{"formula": "Cu₄SnSiS₆", "sg": "Cm, No. 8", "case": "-2.4% (001) biaxial strain", "xc": "PET-OMat-S (machine-learned potential)", "remark": "without LO-TO splitting", "top zone-centre optical mode [cm-1]": 519}
{"formula": "Y2Ni2Ga", "sg": "Immm", "case": "+1.5% biaxial strain in the (001) plane, other dimensions held", "xc": "GGA-PBEsol", "near-Fermi-level density of states (DOS, window half-width ≈ 0.2 eV) [states/eV per atom]": 0.712, "E_strain [meV per atom]": 5.823, "mean in-plane stress σ_∥ (positive = tensile) [GPa]": 3.332}
{"formula": "Zn₃SSe₂", "sg": "Cc, No. 9", "xc": "r²SCAN", "average distance from Se to its 4 nearest neighbors [Å]": 2.448}
{"formula": "Sr2RuHgO6", "sg": "C2/m", "xc": "GGA-PBEsol", "E_f [eV/atom]": -1.64}
{"formula": "Ca₂TiO₄", "sg": "I4/mmm, No. 139", "xc": "r²SCAN", "volume per atom [A^3/atom]": 12.5}
{"formula": "SnS", "sg": "P3m1, No. 156", "xc": "HSE", "theoretical bandgap [eV]": 0.67, "experiment": "SnS (Pnma): band gap = 1.01 eV (powder, diffuse reflectance spectroscopy)"}
{"formula": "CuAlI₄", "sg": "I-4, No. 82", "xc": "r²SCAN", "remark": "without LO-TO splitting", "top zone-centre optical mode [cm-1]": 324}
{"formula": "NaLiCdTiO₄", "sg": "I-4, No. 82", "case": "-3% (001) biaxial strain", "xc": "r²SCAN", "cell parameter a [Å]": 4.858, "c-axis lattice parameter [Å]": 8.958, "D_calc [g/cc]": 3.993, "mean nearest-neighbour distance [Å]": 1.943, "minimum distance from Li to its nearest neighbors [Å]": 1.993, "maximum first-shell Li–neighbour separation r_max [Å]": 1.993}
{"formula": "BaGa₄Al₃", "sg": "P4/mmm, No. 123", "xc": "HSE", "near-Fermi-level density of states (DOS, window half-width ≈ 0.2 eV) [states/eV per atom]": 0.215}
{"formula": "ordered Nb₂W₀.₅Mo₀.₅", "sg": "P-3m1, No. 164", "xc": "GGA-PBEsol", "c-axis resistivity–mean free path product [10⁻¹⁶ Ω m²]": 5.899}
{"formula": "ordered K₀.₅Na₁.₅Te", "sg": "P-4m2, No. 115", "xc": "GGA-PBEsol", "static k value": 8.0}
{"formula": "LaTi₂Ir₃", "sg": "P4/mmm, No. 123", "xc": "LDA (VWN)", "near-Fermi-level density of states (DOS, window half-width ≈ 0.4 eV) [states/eV per atom]": 0.625}
{"formula": "L12 PtNi₃", "sg": "Pm-3m, No. 221", "case": "-2% (110) biaxial strain", "xc": "GGA-PBEsol", "near-Fermi-level density of states (DOS, window half-width ≈ 0.2 eV) [states/eV per atom]": 1.590, "mean Fermi velocity ⟨v_F⟩ [10⁵ m/s]": 2.563, "spin polarization P close to the Fermi level [%]": -59.10, "largest on-site spin moment [μ_B]": 0.701, "E_strain [meV per atom]": 13.07, "mean in-plane stress σ_∥ (positive = tensile) [GPa]": -9.056}
{"formula": "MnNiIrSn", "sg": "Pmmm, No. 47", "xc": "DFT-LDA", "E_f [eV/atom]": -0.03}
{"formula": "Mg6Al2N", "sg": "Fm-3m", "xc": "WC", "remark": "without LO-TO splitting", "top zone-centre optical mode [cm-1]": 459}
{"formula": "stannite CuMn₂InSe₄", "xc": "MACE-MPA-0+D3(BJ) (machine-learned potential)", "remark": "without LO-TO splitting", "top zone-centre optical mode [cm-1]": 208}
{"formula": "WZnAl₂", "sg": "I-4m2, No. 119", "case": "under an applied pressure of 10 GPa", "xc": "r²SCAN", "remark": "without LO-TO splitting", "top zone-centre optical mode [cm-1]": 400}
{"formula": "Co2AlGe", "sg": "P4/mmm", "xc": "r²SCAN", "lowest Γ-point phonon frequency excluding acoustic modes (imaginary reported as negative) [cm-1]": 167.6}
{"formula": "Au₂S", "sg": "Pn-3m, No. 224", "case": "-0.8% uniaxial strain parallel to [111]", "xc": "GGA-PBEsol", "E_strain [meV per atom]": 0.062, "uniaxial tensile stress (negative in compression) [GPa]": -0.093}
{"formula": "PtAgCu₃", "sg": "Cm, No. 8", "xc": "HSE", "volume per atom [A^3/atom]": 13.9}
{"formula": "ordered MgS₀.₂Te₀.₈", "sg": "Imm2, No. 44", "xc": "SCAN+rVV10", "E_f [eV/atom]": -1.09}
{"formula": "Nb₂Pd", "sg": "I4/mcm, No. 140", "case": "(001)-plane biaxial strain: -2.4%, cell clamped out of plane", "xc": "MS2", "near-Fermi-level density of states (DOS, window half-width ≈ 0.2 eV) [states/eV per atom]": 1.073}
{"formula": "Al₅N₂P₃", "sg": "R3m, No. 160", "xc": "r²SCAN", "remark": "doubtful: the gap is so narrow that the bands may be inverted", "CBM effective mass [m0]": 0.20}
{"formula": "Ba₂Au", "sg": "Cmce, No. 64", "xc": "DFT-LDA", "volume per atom [A^3/atom]": 45.4}
{"formula": "PbTi₂O₅", "sg": "Pmmn, No. 59", "case": "under an applied pressure of 4.5 GPa", "xc": "GGA-PBEsol", "remark": "without LO-TO splitting", "top zone-centre optical mode [cm-1]": 760}
{"formula": "Na₄GaICl₄", "sg": "C2/m, No. 12", "xc": "GGA-PBEsol", "remark": "doubtful: two programs disagree under PBEsol", "hole effective mass (harmonic mean over directions) [m0]": 0.999}
{"formula": "Pb₃SnS₄", "sg": "C2/m, No. 12", "xc": "r²SCAN", "remark": "without LO-TO splitting", "top zone-centre optical mode [cm-1]": 234}
{"formula": "ZnAlAsTe", "sg": "R3m, No. 160", "xc": "DFT-LDA", "E_f [eV/atom]": -0.39}
{"formula": "TaNiCu₄", "sg": "F-43m, No. 216", "case": "in the TaPtCu₄ lattice", "xc": "r²SCAN", "lowest Γ-point phonon frequency excluding acoustic modes (imaginary reported as negative) [cm-1]": 82.04}
{"formula": "VCu₂", "sg": "Immm, No. 71", "xc": "HSE", "incompressibility [GPa]": 170}
{"formula": "ZrIrPtNi", "sg": "Pmmm, No. 47", "xc": "MACE-MPA-0 (machine-learned potential)", "Voigt–Reuss–Hill shear modulus [GPa]": 117.2, "Young's modulus (Voigt–Reuss–Hill average) [GPa]": 299.5, "isotropic Poisson ratio (VRH)": 0.278, "speed of sound (longitudinal, polycrystalline) [km s⁻¹]": 5.123, "v_t (polycrystal) [km s⁻¹]": 2.841, "Debye characteristic temperature from elastic data [K]": 379.0}
{"formula": "Ge", "sg": "P21/m", "xc": "HSE", "theoretical bandgap [eV]": 0.42}